Calculated properties

Task: estimate the optB88-vdW result for ordered Zr₀.₅Ti₀.₅Se₂ (P2/m) (-3% uniaxial strain along [010], other dimensions held).
Answer: density of states within about 0.2 eV of the Fermi level 0.221 states/eV per atom

Task: estimate the DFT (r2SCAN) result for CoPt₃ (C2/m) (+3.6% biaxial strain in the (001) plane, other dimensions held).
Answer: density of states within about 0.2 eV of the Fermi level 0.906 states/eV per atom, mean Fermi velocity 3.775 10⁵ m/s, spin polarisation near the Fermi level -38.96 %, largest spin moment on one atom 2.309 μB, energy relative to the unstrained cell 53.54 meV/atom and mean in-plane stress, positive in tension 15.03 GPa
As measured, unstrained CoPt3 (Pm-3m) has an ordered moment of 1.64 μB (for Co, polarized neutron diffraction).

Q: What does hybrid DFT (HSE06) give for rhodium monophosphide (P6₃/mmc)?
A: The density of states within about 0.2 eV of the Fermi level is 0.434 states/eV per atom and the mean Fermi velocity is 7.366 10⁵ m/s.

Q: What does r²SCAN+rVV10 give for Heusler Co₂MnSb (at 1.5 GPa)?
A: The density of states within about 0.2 eV of the Fermi level is 0.193 states/eV per atom, the mean Fermi velocity is 8.284 10⁵ m/s, the spin polarisation near the Fermi level is 99.86 % and the largest spin moment on one atom is 3.629 μB.

Q: What does HISS give for Sn2GaO (R3m)?
A: The density of states within about 0.2 eV of the Fermi level is 0.341 states/eV per atom and the mean Fermi velocity is 9.342 10⁵ m/s.

Q: What does DFT (PBEsol) give for niobium disilicide (Cmcm) (+2.4% biaxial strain in the (001) plane, other dimensions held)?
A: The density of states within about 0.2 eV of the Fermi level is 0.440 states/eV per atom, the energy relative to the unstrained cell is 17.97 meV/atom and the mean in-plane stress, positive in tension is 7.737 GPa.

Task: estimate the AM05 result for ZrSi2CGe2 (Imm2) (-3% biaxial strain in the (100) plane).
Answer: density of states within about 0.2 eV of the Fermi level 0.352 states/eV per atom

Task: estimate the SOGGA11 result for Ti₄Ta₄CrMo (P-1).
Answer: density of states within about 0.2 eV of the Fermi level 1.352 states/eV per atom